According to r²SCAN, NaOH (space group P213) has a magnetic moment per atom of 0.00 μB/atom.
At the r2SCAN+U level, cesium iron fluoride (CsFeF4) (space group I4_1/a, no. 88) shows a mass per unit volume of 3.59 g/cm3.
At the r²SCAN level, O25 Pb7 Si6 Th3 (space group P1, no. 1) shows a volume of 14.8 Å^3/atom.
According to PBEsol+DMFT at 600 K, barium lanthanum manganese oxide (BaLaMnO4) (space group I4mm, no. 107) (double counting: following, kelvin: 600) has a DMFT magnetic-ion character of the band-edge states (lesser of the two edge values, 0 if there is no gap or a broad band defines it) of 59 %.
At the GGA-PBE level, SrMnGe3 (space group P63/mmc) shows a theoretical energy gap of 0.00 eV.
At the r²SCAN level, lacunar spinel AlMo4S8 (space group F-43m, no. 216) shows a mass per unit volume of 4.73 g/cm3, an energy above the convex hull of competing phases of -27 meV atom⁻¹ and a cohesive energy of the solid of 4.81 eV/atom.
According to r2SCAN+U, terbium manganese oxide (TbMnO4) (space group I4_1/amd, no. 141) has a mass per unit volume of 5.83 g/cm3 and an energy above the convex hull of competing phases of 117 meV atom⁻¹.
At the r2SCAN+U level, MnNbO4 (space group C2/m) shows a maximum local moment m_max of 3.33 μ_B, a μ0M of 0.00 T and an energy change from FM to the most stable non-FM ordering of -2 meV per magnetic atom.
At the GGA-PBE level, SmZn3 intermetallic (space group R-3m, no. 166) shows a formation energy per atom of -0.32 eV/atom.
According to HSE06, potassium beryllium arsenide (K4BeAs2) (space group R-3m, no. 166) has a theoretical energy gap of 1.55 eV.
Measurements on Rb2ZrCl6 (Fm-3m) find a volume of 29.29 Å³/atom (diffraction). At the GGA-PBE level, vacancy-ordered double perovskite Rb2ZrCl6 shows a volume of 31.9 Å^3/atom.
According to GGA-PBE, zirconium cobalt silicide (ZrCo3Si6) (space group Cmcm, no. 63) (ISPIN = 1) has a volume of 13.6 Å^3/atom.
According to HSEsol, thallium niobium sulfide (Tl3NbS4) (space group P-43m, no. 215) has a formation energy per atom of -0.62 eV/atom.
At the r2SCAN+U level, iron oxide (Fe3O5) (space group P-1, no. 2) (remark: the magnetic order is undecided) shows a maximum local moment m_max of 3.96 μ_B, a μ0M of 0.14 T, an abs(P(EF)) of 22 % and an energy change from FM to the most stable non-FM ordering of -157 meV per magnetic atom.
According to HSE06, β-HfNBr (space group R-3m, no. 166) has a theoretical energy gap of 2.79 eV.
At the r²SCAN level, lutetium mercury bromide (LuHgBr3) (space group Pm-3m, no. 221) shows a mass per unit volume of 6.22 g/cm3, an energy above the convex hull of competing phases of 167 meV atom⁻¹ and a cohesive energy of the solid of 3.26 eV/atom.
At the GGA-PBEsol level, lanthanum tantalum oxide (LaTaO4) (space group Cmc2_1, no. 36) shows a PBEsol temperature derivative of pressure at constant volume and 300 K of 1.37 MPa/K.
As measured, Na3ScF6 (P21/c) has a volume of 13.20 Å³/atom (diffraction). At the r²SCAN level, sodium scandium fluoride (Na3ScF6) (space group P2_1/c, no. 14) shows a volume of 12.9 Å^3/atom.
According to r2SCAN+U, cesium potassium vanadium fluoride (CsKV2F6) (space group P6_3/mmc, no. 194) has a magnetic moment per atom of 0.00 μB/atom.
According to r2SCAN+rVV10, LiAu2P (space group I41/amd) has a mass per unit volume of 9.10 g/cm3, an energy above the convex hull of competing phases of -24 meV atom⁻¹ and a cohesive energy of the solid of 3.59 eV/atom.
At the r²SCAN level, La2Re7 intermetallic (space group R-3m, no. 166) shows a formation energy per atom of 0.22 eV/atom.
At the r²SCAN level, CaB2C4 (space group I4/mmm) shows a mass per unit volume of 3.47 g/cm3, an energy above the convex hull of competing phases of 449 meV atom⁻¹, a cohesive energy of the solid of 6.29 eV/atom and a total DOS at the Fermi energy of 0.06 per eV per atom.
At the r2SCAN+rVV10 level, S2 Se1 Zr1 (space group P2_1/m, no. 11) shows a volume of 21.7 Å^3/atom.
At the r2SCAN+rVV10 level, RaSrI4 (space group P4/mmm) shows a mass per unit volume of 4.95 g/cm3 and a cohesive energy of the solid of 3.52 eV/atom.